Calculated properties

Crystal & Space group & System & expt. & Method & Remark & Result \\
\hline
CsCl-type AlNi & - & uniaxial [110] strain of +1% & unstrained AlNi (CsCl structure, Pm-3m): band gap = 0 eV (metallic, no gap) & r2SCAN+rVV10 & - & theoretical bandgap 0.00 eV \\
ordered Mg$_2$Sn$_{0.5}$Si$_{0.5}$O$_4$ & P2/m, no. 10 & at 3 GPa & - & DFT-PBE & - & a 5.095 Å; lattice parameter b 2.958 Å; length of lattice vector c 9.356 Å; ρ 4.387 g cm⁻³; nearest-neighbor distance averaged over all atoms 1.945 Å; shortest bond length from Mg to its first coordination sphere 1.971 Å \\
hexagonal-diamond Ge & P6$_3$/mmc, no. 194 & uniaxial [11$\bar{2}$0] strain of -0.75% & - & DFT-PBEsol & - & lowest optical-branch frequency at the BZ center (negative for an imaginary mode) 41.55 cm^-1 \\
MoAl3 & I4/mmm & - & - & DFT-PBEsol & - & formation energy per atom -0.25 eV/atom \\
Al$_5$Ta & R$\bar{3}$c, no. 167 & uniaxial [0001] strain of +1.5% & - & DFT-PBEsol & - & density of electronic states g(E) within roughly 0.4 eV on either side of the Fermi level 0.292 states/eV per atom; longitudinal stress in uniaxial tension (+) or compression (−) 3.487 GPa \\
InCrO3 & R3c & - & InCrO3 (Pnma): ordered moment = 2.5 μB (for Cr, at 1.5 K, by neutron diffraction, on a polycrystal) & DFT-HSE06 & - & max. atomic spin moment m$_s$ 2.892 μ_B \\
Cr$_2$Ti$_6$NaO$_{13}$ & R$\bar{3}$, no. 148 & - & - & DFT-r2SCAN & - & max. atomic spin moment m$_s$ 2.790 μ_B \\
B2 HfRu & Pm-3m & - & - & DFT-PBEsol & - & elastic tensor component C$_{44}$ 86.42 GPa; Hill-averaged Poisson ratio 0.290; longitudinal acoustic velocity (polycrystalline average) 5.025 km/s; v$_t$ (polycrystal) 2.732 km/s; Debye temperature from elastic constants 356.1 K \\
MgSrO$_2$ & P4/mmm, no. 123 & - & - & AM05 & - & harmonic average of the effective mass of holes over crystal directions 1.038 mₑ; shear modulus (VRH average) 72.53 GPa; aggregate Young's modulus Y (VRH) 177.9 GPa; elastic tensor component C$_{11}$ 198.9 GPa; elastic tensor component C$_{12}$ 67.22 GPa \\
ordered Ta$_{0.6}$Nb$_{0.4}$C & R$\bar{3}$m, no. 166 & (0001) plane strained biaxially by -1% & - & DFT-r2SCAN & - & density of electronic states g(E) within roughly 0.2 eV on either side of the Fermi level 0.325 states/eV per atom; elastic strain energy 4.774 meV atom⁻¹; mean in-plane stress σ$_∥$ (positive = tensile) -6.684 GPa \\
Li8PbO6 & R-3 & - & - & DFT-PBE & doubtful & harmonic average of the effective mass of holes over crystal directions 1.598 mₑ \\
GeSi9C2 & Cm & - & - & DFT-PBEsol & - & formation energy per atom 0.19 eV/atom \\
NiPt$_8$Fe$_7$ & Cmmm, no. 65 & at 4 GPa & - & DFT-PBEsol & - & a 10.69 Å; lattice parameter b 14.71 Å; length of lattice vector c 2.669 Å; ρ 15.91 g cm⁻³; nearest-neighbor distance averaged over all atoms 2.631 Å; shortest bond length from Pt to its first coordination sphere 2.628 Å \\
MoZr$_2$N$_3$ & Immm, no. 71 & at 12 GPa & - & WC & - & density of electronic states g(E) within roughly 0.2 eV on either side of the Fermi level 0.400 states/eV per atom \\
AgRb$_2$PO$_4$ & P2$_1$/m, no. 11 & at 9 GPa & - & PBE0@PBE & - & theoretical bandgap 5.25 eV \\
ordered Ga$_{0.4}$Al$_{0.6}$As & I$\bar{4}$m2, no. 119 & (001) plane strained biaxially by -1.6% & - & DFT-PBE & - & harmonic average of the effective mass of holes over crystal directions 0.165 mₑ; elastic strain energy 4.299 meV atom⁻¹; mean in-plane stress σ$_∥$ (positive = tensile) -1.806 GPa \\